Simulation summary

Calculations on ZrHf<sub>2</sub>TiO<sub>8</sub> [Pm] with DFT-LDA yield an energy of mixing from ZrTi3O8 and ZrHf3O8 in the Pm structure of 6.495 meV/atom.
With MACE-MPA-0 (machine-learned potential), we obtain for neutral O at an interstitial site (O<sub>i</sub>) in Ga<sub>6</sub>P<sub>5</sub>As [P3m1] (36-atom cell, from the pure elements) a defect formation energy of -1.4 eV.
Calculations on Ba<sub>3</sub>Sr<sub>3</sub>Pb<sub>2</sub>O<sub>2</sub> [P-4m2] with PBEsol+D3(BJ) (remark: doubtful: it includes the strain energy of another functional's geometry) yield an energy of formation of -1.6 eV per atom.
In the lab, HgTe (F-43m) shows a bulk modulus of 42.3 GPa (zincblende). With RPBE, we obtain for zinc-blende mercuric telluride a bulk modulus of 29 GPa.
Calculations on a (001)-oriented surface of gamma-tin(II) fluoride (10.2 Å film) with DFT (PBEsol) yield an electron affinity of 2.7 eV.
Experiment gives Si3N4 (P63/m) a volume of 10.40 Å³/atom (295 K, diffraction). Calculations on β-trisilicon tetranitride with PET-MAD-S 1.6 (machine-learned potential) yield a volume of 10 Å³ per atom.
Calculations on strontianite (SrCO3) [Pnma] with DFT-LDA yield a calculated smallest direct gap of 4.304 eV.
Calculations on a (10-10)-oriented surface of HfTi<sub>2</sub>N<sub>3</sub> [P-3m1] (8.0 Å film) with DFT (PBE) yield a density of states within about 0.2 eV of the Fermi level of 0.518 states/eV per atom.
Calculations on a neutral Te vacancy (site 3 of 5) in Cd3Hg3STe5 [Cm] (36-atom cell) with DFT (r2SCAN) yield a mean outward shift of the defect site's first shell of neighbours of -0.188 Å and a largest shift of a host atom of 1.830 Å.
Calculations on a freestanding sheet of BiSbSeTe<sub>2</sub> [C2/m] (3 layers) with HSE06@PBE yield a calculated smallest direct gap of 0.526 eV.
Calculations on a (11-20)-oriented surface of ordered Ga<sub>0.6</sub>Al<sub>0.4</sub>As [R3m] (4.0 Å film) with DFT (PBEsol) yield a mean distance to the nearest neighbour of 2.395 Å, a distance between the film's outermost nuclei of 2.507 Å and a shortest distance between two atoms of 2.392 Å.
Calculations on a (001)-oriented surface of gamma-lithium metaaluminate (7.8 Å film) with hybrid DFT (HSE06) yield an electron affinity of 2.1 eV.